Simulation summary

AuCuO$_{2}$Tl$_{2}$ (C2/m) was studied in PBEsol, where its transverse sound velocity v$_{t}$ of the polycrystalline aggregate equals 0.680 km/s and its Debye temperature (elastic) equals 82.72 K. O$_{5}$Ta$_{2}$ (Pmmn) (+0.75% biaxial strain in the (001) plane) was studied in PET-OMat-S (machine-learned potential), where its strain energy per atom equals 2.578 meV per atom and its mean biaxial stress (tension positive) equals 3.921 GPa. MoRu3 (P3m1) (+2% uniaxial strain along [0001]) was studied in PBE, where its atomic volume equals 14.4 Å³ per atom. ordered Ta$_{0.8}$Nb$_{0.2}$C (R$\bar{3}$m) (-1.5% biaxial strain in the (0001) plane) was studied in PBE, where its lattice strain Δd/d$_{0}$ of the (0001) planes equals 1.119 %. Within HSEsol, a 2D sheet of PtSnTe$_{4}$ is found to have an ionization potential (IP) of 5.10 eV. Within GW (G0W0@PBE), O$_{4}$TaY (P$\bar{4}$m2) is found to have a calculated energy band gap of 3.83 eV. In the lab, O4TaY (phase not stated) shows an optical gap of 5.0 eV (luminescence excitation spectrum). Au4N3Cl3 (C2) was studied in PET-OMat-S (machine-learned potential), where its atomic volume equals 19.9 Å³ per atom. Within r2SCAN+SOC, Hg2ZnTe3 (C2) (-0.5% uniaxial strain along [100]) is found to have an atomic volume of 30.8 Å³ per atom. Within r2SCAN+rVV10, PtS$_{2}$ (P$\bar{3}$m1) (remark: doubtful: it relaxed to a cell whose proportions differ from the given one's by over 8%) is found to have an atomic volume of 18.7 Å³ per atom. As measured, it has a volume of 18.26 Å³/atom (diffraction). Within rev-vdW-DF2, LiInTe2 (P-4m2) is found to have a lowest zone-center optical phonon frequency (negative if imaginary) of 41.28 cm-1. Rb2S3 (Cmc21) was studied in PBE+D4, where its calculated direct band gap equals 1.287 eV. Within r2SCAN+D3(BJ), a sheet of InGaSe2 (remark: doubtful) is found to have an ionization potential (IP) of 6.12 eV.